PBEsol run on hexagonal IrPt (P-6m2, no. 187) finished: D_calc = 22.00 g/cm³, average nearest-neighbour interatomic distance = 2.741 angstrom, lattice parameter along the a axis = 2.741 angstrom, c-axis length = 4.494 angstrom, average of the 12 shortest interatomic distances from the Pt site = 2.744 angstrom
GW (G₀W₀@PBE) run on rock-salt LiBr (Fm-3m) finished: computed energy gap = 7.24 eV [expt.: band gap = 7.6 eV (NaCl structure)]
PBE run on cubic B4P3N (P-43m, no. 215) finished: effective mass of electrons = 0.47 m_e
r2SCAN run on trigonal SrAl2Ga2 (P-3m1, no. 164) finished: DOS near EF (about ±0.2 eV) = 0.456 states/eV per atom, Drude ħω_p (rms average over x, y and z) = 4.757 eV, intraband plasma frequency ωp (E ∥ ab) = 5.133 eV, ħω_p,c = 3.898 eV, direction-averaged ρλ = 15.28 10⁻¹⁶ Ω m², basal-plane ρλ = 13.26 10⁻¹⁶ Ω m²
GFN1-xTB (tight binding) run on zincblende boron monophosphide, under uniaxial strain of +2.4% in the [111] direction finished: elastic strain energy = 7.462 meV atom⁻¹, uniaxial stress (+ tensile, − compressive) = 8.204 GPa
PBE+SOC run on tetragonal W2Nb (I4/mmm, no. 139) finished: DOS near EF (about ±0.2 eV) = 0.412 states/eV per atom, mean Fermi speed = 7.672 10⁵ m/s
r2SCAN run on trigonal CoRhAl3 (P3m1, no. 156) finished: computed energy gap = 0.00 eV
MS2 run on ceria (CeO2) (Fm-3m), -0.75% biaxial strain in the (001) plane finished: elastic strain energy = 2.203 meV atom⁻¹, average of the two in-plane principal stresses (tension taken as positive) = -3.124 GPa
vdW-DF-cx run on MgO (magnesium monoxide), -0.5% (001) biaxial strain finished: V/N = 9.6 A^3/atom [expt.: unstrained MgO (Fm-3m): volume = 9.34 Å³/atom (diffraction)]
PBE+SOC run on cubic SrLi (Pm-3m, no. 221) finished: V/N = 36.8 A^3/atom
r2SCAN run on coloradoite (mercury(II) telluride), 2 GPa finished: V/N = 34.0 A^3/atom [expt.: HgTe (F-43m) at ambient pressure: volume = 33.70 Å³/atom (diffraction)]
AM05 run on α-elemental tin (Fd-3m, no. 227), 6 GPa (remark: without LO-TO splitting) finished: maximum zone-center phonon frequency (no LO-TO splitting) = 211 cm-1 [expt.: Sn (diamond cubic (alpha-Sn), Fd-3m): highest zone-centre phonon = 198 cm⁻¹ (film, 300 K, Raman spectroscopy)]
PBEsol run on tetragonal ordered Ta0.5Nb0.5Ru (P4/mmm, no. 123) (remark: without LO-TO splitting) finished: maximum zone-center phonon frequency (no LO-TO splitting) = 205 cm-1
vdW-DF-cx run on AlB2-type MgB2 (P6/mmm) finished: DOS near EF (about ±0.2 eV) = 0.237 states/eV per atom, mean Fermi speed = 8.283 10⁵ m/s
PBEsol run on trigonal ordered Cd0.5Hg0.5S (P3m1, no. 156) finished: V/N = 25.1 A^3/atom
PET-OMAD-S (machine-learned potential) run on fluorite-type lanthanum dihydride (remark: without LO-TO splitting) finished: maximum zone-center phonon frequency (no LO-TO splitting) = 785 cm-1
r2SCAN run on A7 elemental antimony, -1% (10-10) biaxial strain finished: elastic strain energy = 1.125 meV atom⁻¹, average of the two in-plane principal stresses (tension taken as positive) = -0.559 GPa
PET-MAD-S 1.6 (machine-learned potential) run on alpha-diplatinum silicide, +3% (001) biaxial strain (remark: without LO-TO splitting) finished: maximum zone-center phonon frequency (no LO-TO splitting) = 300 cm-1
PBEsol run on hexagonal Be (beryllium) (P63/mmc, no. 194), -0.75% (10-10) biaxial strain finished: intrinsic resistivity at 300 K = 3.4 micro-ohm cm [expt.: unstrained Be (P63/mmc): resistivity = 4.2 μΩ cm (polycrystal, commercially pure grade, up to 1.5% BeO)]
PBE run on marcasite ruthenium diphosphide finished: V/N = 14.8 A^3/atom [expt.: volume = 14.42 Å³/atom (diffraction)]
PET-OMat-S (machine-learned potential) run on zinc-blende ZnSe (F-43m) finished: V/N = 23.6 A^3/atom [expt.: volume = 22.76 Å³/atom (diffraction)]
r2SCAN run on HfSiC2 (R3m), +1% uniaxial strain along [0001] (remark: doubtful) finished: directionally averaged hole effective mass (harmonic mean) = 1.112 m_e
PBEsol run on ScGaAlN3 (P3m1) finished: directionally averaged hole effective mass (harmonic mean) = 0.690 m_e, shear modulus (VRH average) = 145.2 GPa, Young's modulus (Voigt–Reuss–Hill average) = 360.3 GPa, single-crystal elastic constant C11 = 472.9 GPa, single-crystal elastic constant C12 = 130.4 GPa
PBE run on trigonal RuTi2C2N (P-3m1, no. 164) (remark: doubtful: it includes the strain energy of another functional's geometry) finished: formation energy per atom = -0.61 eV per atom
PET-OMat-S (machine-learned potential) run on Ti2AlCu (P4mm) finished: shear modulus (VRH average) = 55.01 GPa, Young's modulus (Voigt–Reuss–Hill average) = 142.4 GPa, single-crystal elastic constant C11 = 175.1 GPa, single-crystal elastic constant C12 = 62.35 GPa, single-crystal elastic constant C13 = 103.3 GPa, single-crystal elastic constant C33 = 151.0 GPa
LDA (VWN) run on rhombohedral ordered In0.5Al0.5N (R-3m, no. 166), sheared by +3.38% between the [1-100] and [0001] axes finished: effective mass of electrons = 0.32 m_e
PET-OMAD-S (machine-learned potential) run on cubic zirconium(IV) carbide, -1.5% (001) biaxial strain (remark: without LO-TO splitting) finished: maximum zone-center phonon frequency (no LO-TO splitting) = 451 cm-1 [expt.: unstrained ZrC (Fm-3m): zone-centre TO phonon = 13 THz (zone-centre optical mode, TO and LO not distinguished)]
r2SCAN run on tetragonal GaB2N2P (I-4m2, no. 119), +2.4% (001) biaxial strain finished: computed minimum direct band gap = 1.265 eV
PET-OMat-S (machine-learned potential) run on zinc-blende AlP (F-43m), -0.5% biaxial strain in the (001) plane finished: V/N = 20.8 A^3/atom
PBEsol run on rhombohedral tetraaluminium tricarbide finished: low-frequency dielectric constant = 17.3
PET-MAD-S 1.6 (machine-learned potential) run on Na3As-type trisodium phosphide (remark: without LO-TO splitting) finished: maximum zone-center phonon frequency (no LO-TO splitting) = 241 cm-1
PBEsol run on B1 silver monochloride, 4 GPa finished: bulk modulus B0 = 77 GPa [expt.: AgCl (Fm-3m) at ambient pressure: bulk modulus = 44.1 GPa]